Simulation summary

We ran r²SCAN on TaRhAu [I4mm] and found that its cell parameter a is 3.367 Å, its cell parameter along the c axis is 8.648 Å, its theoretical density is 16.29 g cm⁻³, its average nearest-neighbor distance is 2.710 Å, its minimum first-shell coordination distance d_min of Ta is 2.681 Å and its longest Ta–neighbour distance in the first coordination sphere is 3.367 Å.
When Y₄Rh₂Co₂BC [I4/mmm] ([001] axis strained uniaxially by -0.5%) is calculated with GGA-PBEsol, the cell parameter a is 6.931 Å, the cell parameter along the c axis is 7.159 Å, the theoretical density is 6.780 g cm⁻³, the average nearest-neighbor distance is 2.286 Å, the minimum first-shell coordination distance d_min of Co is 1.765 Å and the longest Co–neighbour distance in the first coordination sphere is 1.814 Å.
When Co2Pt2Ni [Imm2] is calculated with GGA-PBEsol, the cell parameter a is 2.633 Å, the unit cell dimension b is 3.561 Å, the cell parameter along the c axis is 13.31 Å, the theoretical density is 15.08 g cm⁻³, the average nearest-neighbor distance is 2.456 Å and the minimum first-shell coordination distance d_min of Ni is 2.366 Å.
When FeMnPt3Ni [P4mm] (at 6 GPa) is calculated with GGA-PBEsol (remark: not the ground state), the cell parameter a is 2.665 Å, the cell parameter along the c axis is 10.88 Å, the theoretical density is 16.22 g cm⁻³, the average nearest-neighbor distance is 2.609 Å, the minimum first-shell coordination distance d_min of Fe is 2.610 Å and the longest Fe–neighbour distance in the first coordination sphere is 2.665 Å.
We ran r²SCAN on Sr2In6Si [P-3m1] and found that its cell parameter a is 6.675 Å, its cell parameter along the c axis is 6.333 Å, its theoretical density is 6.064 g cm⁻³ and its average nearest-neighbor distance is 3.004 Å.
When Ti2Cr2FeBi2 [I4/m] is calculated with GGA-PBE, the cell parameter a is 10.43 Å and the cell parameter along the c axis is 4.716 Å.
We ran r²SCAN on Pb₄SSe₂Te [C2/m] (biaxially strained by +1.5% in the (001) plane) and found that its cell parameter a is 14.81 Å, its unit cell dimension b is 4.462 Å, its cell parameter along the c axis is 7.493 Å, its theoretical density is 7.787 g cm⁻³, its average nearest-neighbor distance is 3.082 Å and its minimum first-shell coordination distance d_min of S is 3.056 Å.
When Sn8Bi2AsP3 [Pm] is calculated with r²SCAN, the cell parameter a is 7.140 Å, the unit cell dimension b is 4.120 Å, the cell parameter along the c axis is 12.71 Å, the theoretical density is 6.943 g cm⁻³, the average nearest-neighbor distance is 2.838 Å and the ∠(a, c) of the conventional cell is 100.9 °.
We ran r²SCAN on Li₄CrFe₃O₈ [P2/m] and found that its cell parameter a is 5.085 Å, its unit cell dimension b is 5.871 Å, its cell parameter along the c axis is 5.099 Å, its theoretical density is 4.340 g cm⁻³, its average nearest-neighbor distance is 2.043 Å and its ∠(a, c) of the conventional cell is 109.4 °.
We ran r²SCAN on YRuZn₄ [F4̄3m] and found that its cell parameter a is 7.177 Å, its theoretical density is 8.112 g cm⁻³ and its average nearest-neighbor distance is 2.661 Å.
We ran r2SCAN+rVV10 on PdS₆Br₂ [P1̄] ([001] axis strained uniaxially by -1%) and found that its cell parameter a is 4.283 Å, its unit cell dimension b is 7.242 Å, its cell parameter along the c axis is 7.623 Å, its theoretical density is 3.593 g cm⁻³, its average nearest-neighbor distance is 2.177 Å and its minimum first-shell coordination distance d_min of S is 2.041 Å.
We ran r2SCAN+rVV10 on Ge₃Bi₂Te₆ [R3m] (6 GPa) and found that its cell parameter a is 4.090 Å, its cell parameter along the c axis is 61.29 Å, its theoretical density is 7.863 g cm⁻³, its average nearest-neighbor distance is 2.882 Å, its minimum first-shell coordination distance d_min of Ge is 2.746 Å and its longest Ge–neighbour distance in the first coordination sphere is 2.764 Å. As measured, Ge3Bi2Te6 (R3m) at ambient pressure has a density of 7.15 g/cm³ (directly measured density). As measured, Ge3Bi2Te6 (R3m) at ambient pressure has a = 4.21, c = 61 Å (diffraction).
When BaAg2SiSe2Te2 [Fmm2] is calculated with HSE, the cell parameter a is 10.16 Å, the unit cell dimension b is 10.70 Å, the cell parameter along the c axis is 8.652 Å, the theoretical density is 5.608 g cm⁻³ and the average nearest-neighbor distance is 2.606 Å.
When MnC₁₈N₅H₁₆O₄ [P1̄] ([001] axis strained uniaxially by +4.5%) is calculated with r2SCAN+rVV10 (remark: doubtful), the cell parameter a is 6.140 Å and the unit cell dimension b is 6.495 Å.
We ran GGA-PBEsol on Fe3Ir [P4/mmm] (+1.2% biaxial strain in the (001) plane) and found that its cell parameter a is 4.172 Å, its cell parameter along the c axis is 2.845 Å, its theoretical density is 12.06 g cm⁻³, its average nearest-neighbor distance is 2.525 Å, its minimum first-shell coordination distance d_min of Fe is 2.525 Å and its longest Fe–neighbour distance in the first coordination sphere is 2.525 Å.
We ran GGA-PBEsol on HfMnCoPt [Pmmm] (biaxially strained by +0.5% in the (001) plane) and found that its cell parameter a is 3.679 Å, its unit cell dimension b is 3.887 Å, its cell parameter along the c axis is 4.023 Å, its theoretical density is 14.07 g cm⁻³, its average nearest-neighbor distance is 2.676 Å and its minimum first-shell coordination distance d_min of Mn is 2.676 Å.